Calculated properties

## BeSiSb2 (I-42d)
r²SCAN results
theoretical direct band gap: 1.04 eV

## SmLuO3 (Pnma)
r2SCAN+rVV10 results
remark: 4f moments left out
net magnetization: 0.00 μ_B/atom

## ThSi2-type yttrium disilicide
r²SCAN results
mean atomic volume: 19.2 Å3/atom
expt.: YSi2 (P6/mmm): volume 17.71 Å³/atom (diffraction)

## MgTaN2 (I41/amd)
r²SCAN results
percentage of the positive CTE contribution offset by negative-Grüneisen modes at 300 K (r2SCAN): 0.00 %
r2SCAN full-QHA average linear CTE at 300 K: 8.9 10⁻⁶/K

## La2Be2GeO7 (P-421m)
r²SCAN results
modulus of rigidity (G): 75 GPa
Young modulus: 194 GPa

## CdAlSbS (R3m)
HSE results
theoretical bandgap: 1.03 eV

## barium manganate(V) (Ba3Mn2O8) (R-3m), gap: own, wavelength: 589, thickness: 500
r2SCAN+U with independent particles and r2SCAN+U's gap, at 589 nm results
sub-direct-gap refractive index n(589 nm): 2.39
birefringence at 589 nm (if below the direct band gap): 0.005

## La3MgN (Pm-3m), gap: HSE06, wavelength: 365, period: 100, width: 30, height: 150
PBEsol, with independent particles results
film refractive index at 365 nm: 1.76
k (film, λ = 365 nm): 1.72

## K2SiAs2 (Ibam)
r2SCAN+rVV10 results
net magnetization: 0.00 μ_B/atom

## Hf5ZnSnSb2 (Cmcm)
r²SCAN results
ρ(300 K) for 8 nm × 8 nm wire from r2SCAN: 27.4 μΩ-cm

## SnTa2Se4 (Imm2), (010) surface
r2SCAN+rVV10 results
WF: 3.63 eV

## niobium digermanide (NbGe2) (P6222)
r²SCAN results
B0: 155 GPa

## NiCr2Te4 (Fd-3m)
r²SCAN results
net magnetization: 0.71 μ_B/atom

## Ag2MgGeS4 (I-42m)
r²SCAN results
mean atomic volume: 22.4 Å3/atom

## yttrium cobaltite (YCoO3) (Pnma)
r²SCAN results
modulus of rigidity (G): 108 GPa
Young modulus: 279 GPa

## Ta7Mo5 (Cmmm)
r²SCAN results
B0: 230 GPa

## Na2ZnSe2 (Ibam)
AMSET without the carriers' screening of phonons (r2SCAN's bands fitted to HSE06's, with spin-orbit coupling) results
AMSET-calculated hole mobility μh at 600 K: 2 cm²/(V s)
AMSET power factor S²σ at optimal hole doping at 600 K: 3.1 μW/(cm K²)
p-type Seebeck coefficient S (10¹⁹ cm⁻³, 600 K, AMSET): 464 μV K⁻¹
maximum p-type thermoelectric figure of merit at 600 K (assumed κL): 0.17
AMSET hole mobility along the second-best axis at 600 K: 2 cm²/(V s)
intrinsic hole–polar-phonon scattering rate at 600 K: 524.1 per ps

## C54 titanium disilicide (Fddd)
GGA-PBEsol results
modulus of rigidity (G): 120 GPa
Young modulus: 286 GPa
expt.: shear modulus 116.9 GPa (single crystal, Hill average of Nakamura's measured elastic constants), Young's modulus 255.6 GPa (ceramic, 293 K, hot pressed, grain size 20-30 um)

## SrW2O6 (C2/m)
r²SCAN results
phonon thermal conductivity κph in the direction where it is highest, from the Boltzmann equation with r2SCAN at 300 K: 7.58 W/(m K)

## barium metasilicate (BaSiO3) (P21/c)
r²SCAN results
theoretical bandgap: 5.49 eV

## Ca4HfN4 (P-1)
r²SCAN results
crystallographic density Dx: 4.35 g/cm³
energy relative to the most stable decomposition products: -10 meV per atom
cohesive energy (E_coh): 5.13 eV per atom

## Pb2Se3 (C2/m)
optB86b-vdW results
mean atomic volume: 29.1 Å3/atom

## Er2ZnGe3 (Pnma)
r²SCAN results
hardening of the highest Raman-active phonon for 1% linear compression: 9.72 1/cm

## CdZnSi2As4 (I-4)
HSE results
theoretical bandgap: 1.76 eV